Simulation summary

Task: estimate the AM05 result for Fr2Ga2OP2 (space group C2/m, No. 12).
Answer: volume 25.7 Å3/atom

Q: What does rVV10 give for Heusler AlCo2Ti (space group Fm-3m, No. 225) (remark: without LO-TO splitting)?
A: The highest optical phonon frequency at Γ is 336 cm^-1.

Q: What does r²SCAN+D3(BJ)-ATM give for CdSiF6 (space group R-3) (remark: doubtful)?
A: The harmonic mean of the directional hole effective masses is 2.582 m₀.

Q: What does spline MEAM (force field) give for Si (silicon) (space group C2/m, No. 12)?
A: The volume is 20.3 Å3/atom.
Experimentally, Si (Fd-3m) has a volume of 20.02 Å³/atom (298 K, diffraction).

Task: estimate the HSE06 result for Ga2AlN2P (space group P3m1) (+1% biaxial strain in the (11-20) plane).
Answer: average DOS within approximately ±0.2 eV of the Fermi level 0.044 states/eV per atom

Q: What does PBEsol give for AsBiIn2 (space group I-42d, No. 122)?
A: The elastic constant C44 is 26.04 GPa, the Poisson's ratio from the Hill-averaged bulk and shear moduli is 0.309, the isotropic aggregate VP is 3.280 km/s, the S-wave velocity of the polycrystalline material is 1.725 km/s and the Debye temperature derived from elastic moduli is 179.6 K.

Q: What does HSE06 give for Ca4TeSe3 (space group R-3m) (on the lattice of Sr4TeSe3)?
A: The computed Eg (direct) is 2.750 eV.

Q: What does rVV10 give for Pt2S4Se2Sn (space group P3m1, No. 156) (uniaxially strained by +3% along [1-100], zero transverse strain) (remark: without LO-TO splitting)?
A: The highest optical phonon frequency at Γ is 303 cm^-1.

Q: What does MS-B86bl give for Rh2TaV (space group P4/mmm, No. 123)?
A: The volume is 14.5 Å3/atom.

Q: What does HISS give for AgLa2Y (space group I-4m2) (on the lattice of MgLa2Y)?
A: The Fermi velocity averaged over the Fermi surface is 2.367 10⁵ m/s.

Task: estimate the PET-OMAD-S (machine-learned potential) result for Ag2AlGaSr (space group Imm2, No. 44) (remark: doubtful: it relaxed to a cell whose proportions differ from the given one's by over 8%).
Answer: bulk modulus K 60 GPa

Task: estimate the PBEsol result for B2 RuV (space group Pm-3m, No. 221) (ε_biax = +3% in the (110) plane, all other strains zero).
Answer: average DOS within approximately ±0.2 eV of the Fermi level 1.807 states/eV per atom, Fermi velocity averaged over the Fermi surface 2.712 10⁵ m/s, energy relative to the unstrained structure 41.95 meV atom⁻¹ and mean in-plane stress σ∥ (positive = tensile) 15.68 GPa

Task: estimate the HSE06+D3(BJ) result for NbSSe3W (space group P3m1, No. 156) (P = 2 GPa).
Answer: computed energy band gap 0.00 eV

Q: What does r2SCAN give for B3 beryllium telluride?
A: The computed Eg (direct) is 4.032 eV.
Experiment gives BeTe (F-43m) a smallest direct gap of 4.1 eV (zinc blende, 300 K, optical reflection).

Task: estimate the r2SCAN result for Bi2Ni (space group C2/m, No. 12) (uniaxially strained by +1.6% along [001]).
Answer: volume 24.3 Å3/atom

Task: estimate the PBEsol result for Hg3S4Se2Zn3 (space group P3m1, No. 156).
Answer: E_form -0.44 eV/atom